Calculations on bismuthinite (Bi2S3) [Pnma] (-1.6% uniaxial strain along [001]) with DFT (LDA) yield an energy relative to the unstrained cell of 1.193 meV/atom and a uniaxial stress, positive in tension of -0.994 GPa.
With DFT-PBEsol, we obtain for Cu4PtCa [P-6m2, #187] an energy of formation of -0.28 eV/atom.
Calculations on Ga3AlSe2S2 [Pm, #6] with DFT-r2SCAN (remark: doubtful: it includes the strain energy of another functional's geometry) yield an energy of mixing from Ga2SeS and Al2SeS in the P2/m structure of -12.67 meV/atom.
In the lab, Nb2BaO6 (P21/c) shows a volume of 13.86 Å³/atom (diffraction). With DFT-r2SCAN, we obtain for Nb2BaO6 [C2/m, #12] a volume of 15.7 Å³/atom.
With DFT-r2SCAN, we obtain for CuV3N [Pm-3m, #221] a density of 6.582 g/cm³, a mean distance to the nearest neighbour of 2.097 Å, a lattice constant a of 3.873 Å and a mean distance from the V site to its 2 nearest neighbours of 1.937 Å.
With DFT-PBEsol, we obtain for zircon VScO4 an energy of formation of -2.98 eV/atom.
Calculations on Cu4InLi [F-43m, #216] with BEEF-vdW yield an energy of formation of -0.08 eV/atom.
With vdW-DF3-opt2, we obtain for HgMg3Se4 [Cmmm, #65] an energy of formation of -0.94 eV/atom.
With DFT (LDA), we obtain for AlTi2 [I4/mmm, #139] an energy of formation of -0.27 eV/atom.
With PET-OMAD-S (machine-learned potential), we obtain for MgCu2SnSe4 [I-4] a volume of 23.6 Å³/atom.
With DFT-HSE06, we obtain for Cs4TlI4Cl [I4] (+1.6% uniaxial strain along [100]) (remark: without LO-TO splitting) a top optical phonon of 102 cm-1.
With HSE06+D3(BJ), we obtain for NbSe2Br2 [P-1] a theoretical band gap of 1.76 eV.
Calculations on Rh3Pt [Pm-3m, #221] with HSE12s yield a volume of 13.8 Å³/atom.
With DFT (LDA), we obtain for Zn2AuTi3 [P4mm, #99] a volume of 15.1 Å³/atom.
Calculations on CoCuIn2 [Imm2] with DFT-PBEsol yield a theoretical band gap of 0.00 eV.
Calculations on Ga4Mn [Im-3m, #229] (+1% biaxial strain in the (001) plane) with DFT-r2SCAN yield a net moment of 0.00 μB/atom.
Calculations on In4Al3P7 [R3m] with DFT-PBEsol yield an energy of formation of -0.34 eV/atom.
Calculations on Al5Ag [P2/m, #10] with EAM (force field) yield a lowest optical phonon at the zone centre (negative if imaginary) of 79.99 cm⁻¹.
Calculations on VSr3PO8 [R3m, #160] (at 10 GPa) with DFT-PBEsol yield a theoretical band gap of 4.01 eV.
Calculations on NbAuAl2 [P4/mmm] (+1% biaxial strain in the (100) plane) with rMS-RPBEl yield a theoretical band gap of 0.00 eV.
With DFT-r2SCAN, we obtain for Sn2Pb3S4Se [R3m, #160] (-1.6% biaxial strain in the (0001) plane) (remark: doubtful: the cell's symmetry or starting geometry may have kept it from a lower structure) a lattice constant c of 52.46 Å.
With mTASK, we obtain for Ge3PbC4 [P-6m2, #187] a theoretical band gap of 0.00 eV.
With DFT-r2SCAN, we obtain for wurtzite MgSe [P63mc, #186] (+1.5% uniaxial strain along [1-100]) an energy relative to the unstrained cell of 0.893 meV/atom and a uniaxial stress, positive in tension of 0.746 GPa.
With GLLB-SC, we obtain for beta-SrBr2 [Fm-3m, #225] a theoretical band gap of 7.45 eV.
Calculations on c-BN (+0.5% biaxial strain in the (111) plane) with GFN1-xTB (tight binding) yield an energy relative to the unstrained cell of 0.947 meV/atom and a mean in-plane stress, positive in tension of 5.120 GPa.
With PBE0-1/3, we obtain for Na2CsSb [Fm-3m, #225] a theoretical band gap of 2.33 eV.
With DFT-PBEsol, we obtain for Ba3S2Te [P-3m1, #164] a mean electron mass of 0.40 m_e.
Calculations on Al3NbO7 [Cmcm] with DFT-PBEsol (remark: doubtful) yield a mean electron mass of 1.24 m_e.
Calculations on TiSi3C4 [R3m, #160] with rev-vdW-DF2 yield a theoretical smallest direct gap of 1.517 eV.
With DFT-r2SCAN, we obtain for Au2RbCsF8 [Imm2, #44] a theoretical band gap of 2.88 eV.
Calculations on GePb2Si2C4Sn [P1, #1] (+1% uniaxial strain along [001]) with OFR2 yield a volume of 16.2 Å³/atom.
In experiments on unstrained CdIn2S4 (Fd-3m), the electronic permittivity is 6.5 and the refractive index is 2.55. With DFT-r2SCAN, we obtain for CdIn2S4 [I-42m] (+1.5% shear strain between [001] and [100]) a lowest optical phonon at the zone centre (negative if imaginary) of 67.47 cm⁻¹, a mean electronic relative permittivity of 5.413 and a long-wavelength refractive index (mean over directions) of 2.327.